Computed values

AlCoLa2O6 [P4/mmm] by RPBE → net moment 0.08 μB/atom
GeNbCSn [P3m1] by MACE-MPA-0 (machine-learned potential) → volume 18.5 Å³/atom
ZnCd2MgO4 [P3m1], (11-20) plane strained biaxially by -1.5%, remaining dimensions unchanged by HSE06@PBE → theoretical band gap 1.79 eV
NbCuCs2Se4 [Fddd], +3% [001] uniaxial strain by GGA-PBEsol → volume 33.1 Å³/atom; vs experiment: unstrained NbCuCs2Se4 (Fddd): volume = 33.39 Å³/atom (293 K, diffraction)
Nb2Ti4CN [P-3m1] by r2SCAN+rVV10 (remark: doubtful: it includes the strain energy of another functional's geometry) → energy of formation -0.77 eV/atom
InSc2YN4 [Pmm2], (001) biaxial strain, ε = +1% by rSCAN → mean electron mass 0.31 m_e
Ta2ZrC3 [P-3m1], (0001) biaxial strain, ε = +2.4% by LAK → density of states within about 0.4 eV of the Fermi level 0.259 states/eV per atom
B1 AlN, 3 GPa by PW91 → volume 8.4 Å³/atom; vs experiment: AlN (P63mc) at ambient pressure: volume = 10.43 Å³/atom (diffraction)
Sn2Ni3Sb2 [Cm] by SevenNet-0 (machine-learned potential) → energy of formation -0.24 eV/atom
CdNa2GeO4 [I-4m2], 3 GPa by HSE06@PBE → theoretical band gap 2.48 eV
Nb4TaC5 [C2/m], +1.5% [010] uniaxial strain by PET-OMAD-S (machine-learned potential) → volume 11.1 Å³/atom
SnS2, sheet, +1% uniaxial strain along the shortest lattice vector by GGA-PBE → theoretical band gap 1.51 eV